First-principles data

Na3Cu3As2Se2S6 in P1 | MACE-MPA-0 (machine-learned potential) | atomic volume: 23.0 Å³ per atom
FeCo4Cu3 in Pmmm, no. 47, +1% (100) biaxial strain | DFT-PBEsol | atomic volume: 10.9 Å³ per atom
dolomite-type MgCdC2O6 in R-3, no. 148 | BLYP | atomic volume: 11.0 Å³ per atom [experimental value: volume = 10.30 Å³/atom (diffraction)]
SiSn in P3m1, no. 156 | revTPSS | atomic volume: 27.3 Å³ per atom
Sr2RuAlO6 in Fm-3m, no. 225, +2% (001) biaxial strain | DFT-PBEsol (remark: not the ground state) | atomic volume: 11.6 Å³ per atom
CuZr in Cm, no. 8, -3% [001] uniaxial strain | DFT-PBEsol | atomic volume: 16.9 Å³ per atom
KAl2TaO6 in R-3, no. 148 | DFT-HSE06 | atomic volume: 12.0 Å³ per atom
Ti2Ni2In in P4/mbm | DFT-PBEsol | atomic volume: 14.5 Å³ per atom
monoclinic Nb12O29 | SevenNet-l3i5 (machine-learned potential) | atomic volume: 14.7 Å³ per atom [experimental value: volume = 13.96 Å³/atom (diffraction)]
Al5Zn in Pmma | DFT-PBEsol | atomic volume: 16.1 Å³ per atom
MgNb2Pt9 in P4/mmm | DFT-r2SCAN | atomic volume: 15.6 Å³ per atom
HfCrNb2C4 in C2/m, no. 12 | MACE-MPA-0 (machine-learned potential) | atomic volume: 11.0 Å³ per atom
Ga3In4As4Sb3 in R3m, no. 160, -1% (0001) biaxial strain | SOGGA11 | atomic volume: 28.6 Å³ per atom
Ga4AlInN6 in Cmmm, +0.8% uniaxial strain along [001] | GFN1-xTB (tight binding) | atomic volume: 11.4 Å³ per atom
RbAg3F6 in Cmmm | DFT-r2SCAN | atomic volume: 16.8 Å³ per atom
RhCoNi2Al4 in Amm2 | DFT-PBEsol | atomic volume: 12.0 Å³ per atom